Computed values

* B2NP (space group Cm), -1.5% uniaxial strain along [010]: r²SCAN+D3(BJ) lattice parameter along the a axis 5.755 angstrom, unit-cell parameter b 2.717 angstrom, lattice parameter c 4.958 angstrom, ρ 2.912 g/cm^3, ⟨d_NN⟩ 1.602 angstrom, shortest N–X distance (X in the first shell) 1.498 angstrom
* intermetallic NaSn (space group P4/mmm): LDA mean Fermi speed 10.04 10⁵ m/s
* zinc-blende CdSe (space group F-43m): PBEsol average κ_L at room temperature 8.647 W/(m·K), isotropic average of the lattice thermal conductivity tensor at room temperature in the absence of isotopic disorder 8.952 W/(m·K); vs experiment: CdSe (wurtzite, P63mc): thermal conductivity = 0.09 W/(cm K) (300 K)
* antifluorite Rb2S (space group Fm-3m): GW (G0W0@LDA) calculated E_gap 3.54 eV
* InGaN2 (space group R3m): PBEsol ρ 6.582 g/cm^3, ⟨d_NN⟩ 1.992 angstrom, lattice parameter along the a axis 3.350 angstrom, lattice parameter c 16.55 angstrom, average distance from the N site to its 4 nearest neighbors 2.060 angstrom
* AlB2-type MgB2 (space group P6/mmm), +0.8% uniaxial strain along [0001]: r2SCAN near-Fermi-level density of states (DOS, window half-width ≈ 0.2 eV) 0.219 states/eV per atom, mean Fermi speed 8.704 10⁵ m/s, direction-averaged Drude plasma frequency 7.076 eV, unscreened plasma energy in the basal plane 7.304 eV, unscreened plasma frequency along c 6.597 eV, bulk resistivity × MFP, directional mean 9.330 10⁻¹⁶ Ω m²; vs experiment: MgB2 (P6/mmm): plasma energy = 6.3 eV (roughly, along c, from the spectral weight below 1.7 eV, at room temperature, by ellipsometry and reflectivity, on a single crystal); unstrained MgB2 (P6/mmm): plasma energy = 6.3 eV (in the basal plane, 295 K, ellipsometry and reflectivity)
* bcc Rb, at 1.5 GPa: PBEsol atomic volume 64.2 Å^3/atom; vs experiment: Rb (Im-3m) at ambient pressure: volume = 88.14 Å³/atom (77 K, diffraction)
* vanadium molybdenum carbide VMoC (space group I-4m2): PET-MAD-S 1.6 (machine-learned potential) shear modulus (VRH average) 98.00 GPa, Hill-averaged Young's modulus 254.2 GPa, C11 493.4 GPa, C12 128.2 GPa, C13 115.5 GPa, C33 261.7 GPa
* TaVN2 (space group P-6m2): optB86b-vdW (remark: without LO-TO splitting) top zone-centre optical mode 676 cm^-1
* ordered CaTe0.5Se0.5 (space group P4/mmm): PET-OMAD-S (machine-learned potential) shear modulus (VRH average) 28.18 GPa, Hill-averaged Young's modulus 70.35 GPa, highest Γ-point phonon frequency of the simulation cell 214.8 cm^-1, formation energy referenced to the Fm-3m phases of CaSe and CaTe 43.12 meV atom⁻¹, Poisson's ratio ν_H in the Hill approximation 0.248, aggregate compressional wave velocity V_P 4.476 km/s
* intermetallic Hf2Au (space group I4/mmm), +0.8% biaxial strain in the (001) plane: PBEsol intrinsic resistivity at 300 K 30.4 micro-ohm cm
* Mg3NF3 (space group Pm-3m), +2.4% biaxial strain in the (111) plane: HSE06@PBE calculated E_gap 4.85 eV
* intermetallic MgNi2Sn (space group Fm-3m): PBEsol atomic volume 14.1 Å^3/atom; vs experiment: volume = 14.17 Å³/atom (diffraction)
* ordered Cd0.75Hg0.25S (space group Cm): PET-OMAD-S (machine-learned potential) shear modulus (VRH average) 15.72 GPa, Hill-averaged Young's modulus 43.35 GPa, highest Γ-point phonon frequency of the simulation cell 292.3 cm^-1, formation energy referenced to the P63mc phases of CdS and HgS 1.966 meV atom⁻¹, Poisson's ratio ν_H in the Hill approximation 0.379, aggregate compressional wave velocity V_P 3.814 km/s
* rhombohedral Al4C3 (space group R-3m), at 15 GPa: PET-OMAD-S (machine-learned potential) compression modulus 219 GPa; vs experiment: Al4C3 (R-3m) at ambient pressure: bulk modulus = 233 GPa
* BN (space group P63/mmc): LDA (remark: doubtful: it includes the strain energy of another functional's geometry) relative energy vs. the sphalerite-type polymorph 1742 meV atom⁻¹
* tin mercury sulfide SnHgS2 (space group P-4m2): PET-OMAD-S (machine-learned potential) atomic volume 29.0 Å^3/atom
* TiSiC2 (space group P-4m2), -2.4% biaxial strain in the (110) plane: PBEsol on HSE06 bands+SOC (remark: doubtful) directionally averaged hole mobility at room temperature 117.9 cm2/V·s, hole mobility μ_h normal to the plane of strain at room temperature 114.7 cm2/V·s
* 2H-LiNbS2, -1.5% uniaxial strain along [0001], other dimensions held: PBEsol E_strain 1.794 meV atom⁻¹, axial stress under uniaxial loading (tensile positive) -2.167 GPa
* tantalum vanadium molybdenum carbide TaVMoC2 (space group R3m): AM05 ΔH_f -0.42 eV/atom
* 1T-PdTe2: PBEsol atomic volume 23.9 Å^3/atom; vs experiment: volume = 23.90 Å³/atom (113 K, diffraction)
* yttrium oxide Y2O3 (space group P-3m1), on the lattice of La2O3: PBEsol calculated E_gap 3.47 eV; vs experiment: unstrained Y2O3 (cubic, Ia-3): band gap = 5.6 eV
* face-centered cubic Ir, at 5 GPa: MEAM (force field) atomic volume 14.0 Å^3/atom; vs experiment: Ir (Fm-3m) at ambient pressure: volume = 14.15 Å³/atom (diffraction)
* 3C-SiC (space group F-43m), +3% biaxial strain in the (110) plane: PET-OMat-S (machine-learned potential) E_strain 29.84 meV atom⁻¹, mean in-plane stress σ_∥ (positive = tensile) 14.37 GPa
* Ti2NbCN2 (space group I4/mmm): PBE near-Fermi-level density of states (DOS, window half-width ≈ 0.2 eV) 0.360 states/eV per atom
* B2 YZn (space group Pm-3m): BLYP atomic volume 23.6 Å^3/atom; vs experiment: volume = 22.90 Å³/atom (diffraction)
* RbO3Cl (space group R3m): PBEsol atomic volume 17.5 Å^3/atom; vs experiment: volume = 17.51 Å³/atom (diffraction)
* beryllium zinc selenide Be3ZnSe4 (space group P-43m): LDA compression modulus 81 GPa
* diamond cubic Si (space group Fd-3m), at 4 GPa: r²SCAN+rVV10 calculated E_gap 0.67 eV; vs experiment: Si (adamantine, Fd-3m) at ambient pressure: band gap = 1.12 eV (300 K)
* ordered InP0.75Sb0.25 (space group P-43m): PBEsol theoretical Vickers hardness (H_v, empirical model) 4.159 GPa, aggregate compressional wave velocity V_P 4.331 km/s, isotropic aggregate V_S 2.329 km/s, Debye temperature derived from elastic moduli 256.3 K
* gamma-TiAl, +3% biaxial strain in the (001) plane, other dimensions held: PET-OMAD-S (machine-learned potential) E_strain 19.48 meV atom⁻¹, mean in-plane stress σ_∥ (positive = tensile) 6.242 GPa
* AlMo3 (space group P4/mmm): EAM (force field) (remark: doubtful: it relaxed to a cell whose proportions differ from the given one's by over 8%; without LO-TO splitting) top zone-centre optical mode 269 cm^-1